First-principles data

At the r²SCAN level, BaV4O6 (P4/mmm) shows a cell volume per atom of 11 Å3/atom. According to r²SCAN, Ir5 Sc2 Ta3 (Cmcm, orthorhombic) has a cell volume per atom of 16 Å3/atom. According to r²SCAN+rVV10, Al1 Sb4 Y3 (Pmn21, orthorhombic) has a cell volume per atom of 30 Å3/atom. At the r²SCAN level, Cu1 Si2 W1 (P4/nmm, tetragonal) shows a cell volume per atom of 13 Å3/atom. At the r²SCAN+rVV10 level, Cd1 Fe2 S4 (I-42m, tetragonal) shows a cell volume per atom of 22 Å3/atom. According to r²SCAN+rVV10, BiAuO(SO4) (P21/c) has a cell volume per atom of 14 Å3/atom. According to r²SCAN+rVV10, Ag1 Sc1 Sr1 Te3 (Cmcm, orthorhombic) has a cell volume per atom of 29 Å3/atom. According to r²SCAN+rVV10, Bi3 S5 (C2/m, monoclinic) has a cell volume per atom of 25 Å3/atom. According to r²SCAN, Mg3O2 (P3m1) has a cell volume per atom of 15 Å3/atom. According to r²SCAN+rVV10, C3Sb4 (P-1) has a cell volume per atom of 22 Å3/atom. According to r²SCAN, Rb3Au4In (R3m) has a cell volume per atom of 33 Å3/atom. According to r²SCAN, Ca2Bi2(PO4)3Cl (P1) has a cell volume per atom of 15 Å3/atom. At the r²SCAN level, In2 O4 Zn3 (R3m, rhombohedral) shows a cell volume per atom of 14 Å3/atom. According to r²SCAN, Ba2Bi2OSe4 (P21/m) has a cell volume per atom of 32 Å3/atom. According to r²SCAN+rVV10, wurtzite aluminium arsenide has a cell volume per atom of 23 Å3/atom. As measured, AlAs (F-43m) has a volume of 22.67 Å³/atom (diffraction). According to r²SCAN+rVV10, Ga1 Ru1 Sb3 Y1 (I4/mmm, tetragonal) has a cell volume per atom of 23 Å3/atom. At the r²SCAN level, Ga1 In2 Mg1 (I4/mcm, tetragonal) shows a cell volume per atom of 23 Å3/atom. At the r²SCAN level, As1 Fe1 Ni4 Te2 (Pc, monoclinic) shows a cell volume per atom of 18 Å3/atom. At the r²SCAN level, Cu1 Ga3 O6 (Ia-3, cubic) shows a cell volume per atom of 10 Å3/atom. According to r²SCAN+rVV10, Au1 B1 O4 Sn1 (P1, triclinic) has a cell volume per atom of 12 Å3/atom. According to r²SCAN, Ba1 Te6 W2 Zn1 (P1, triclinic) has a cell volume per atom of 32 Å3/atom. According to r²SCAN+rVV10, Co1 Fe3 Ge2 (P3m1, trigonal) has a cell volume per atom of 12 Å3/atom. According to r²SCAN, BaCO3 (P-62m) has a cell volume per atom of 15 Å3/atom. In the lab, BaCO3 (Pnma) shows a volume of 15.22 Å³/atom (diffraction). According to r²SCAN+rVV10, H2 I1 Rb1 Se1 (Pmma, orthorhombic) has a cell volume per atom of 31 Å3/atom.